First-principles data

monoclinic Co4 S15 (space group No. 6) by r2SCAN+rVV10 → volume per atom 19 Å³ per atom
tetragonal Si7 Tc4 Zr4 (space group No. 139) by r²SCAN → volume per atom 16 Å³ per atom
tetragonal N4 Si1 Th1 Zn2 (space group No. 121) by HSE → volume per atom 12 Å³ per atom
orthorhombic ordered Zr₀.₅Ti₀.₅B (space group No. 31) by r²SCAN → volume per atom 12 Å³ per atom
rhombohedral ordered CsI₀.₅Br₂.₅ (space group No. 166) by r2SCAN+rVV10 → volume per atom 37 Å³ per atom
hexagonal Pd1 Sn1 U1 (space group No. 194) by r²SCAN → volume per atom 21 Å³ per atom
cubic Be1 Co2 Si1 (space group No. 225) by r²SCAN → volume per atom 9 Å³ per atom
CdMnWBr7 (space group C2221) by r2SCAN+U+rVV10 → volume per atom 29 Å³ per atom
BaCo2O3 (space group Imm2) by r2SCAN+U → volume per atom 13 Å³ per atom
tetragonal Rb1 S2 Tb1 (space group No. 140) by r2SCAN+rVV10 → volume per atom 29 Å³ per atom [experiment: Rb1 S2 Tb1 (R-3m): volume 27.48 Å³/atom (293 K, diffraction)]
tetragonal F6 Re1 Zn1 (space group No. 83) by r²SCAN → volume per atom 15 Å³ per atom
orthorhombic LiMnO₂ (lithium manganese(III) oxide) (space group No. 59) by r²SCAN → volume per atom 9 Å³ per atom [experiment: volume 9.23 Å³/atom (diffraction)]